crystal & space group & system & lab value & functional & V/N [Å3/atom] \\
\hline
Pb$_{3}$ZrSr$_{4}$O$_{12}$ & P$\bar{1}$, #2 & (010)-plane biaxial strain: -1.6% & - & r²SCAN+SOC & 14.2 \\
AlGa$_{2}$InN$_{2}$As$_{2}$ & Pm, #6 & - & - & r²SCAN+SOC & 17.3 \\
body-centered cubic Au & - & - & Au (Fm-3m): volume 16.88 Å³/atom (293 K, diffraction) & SCAN & 17.4 \\
LaSb$_{2}$O$_{4}$Br & P4/mmm, #123 & - & - & DFT-LDA & 16.4 \\
NbTiK$_{2}$O$_{6}$ & Fm$\bar{3}$m, #225 & - & - & DFT (r2SCAN) & 12.5 \\
TaHfCSb & P$\bar{6}$m2, #187 & - & - & DFT (r2SCAN) & 16.5 \\
Li3Nb2BiO9 & P-3m1 & - & - & optB88-vdW & 13.2 \\
Mn3Pb & P63/mmc & - & - & AM05 & 13.9 \\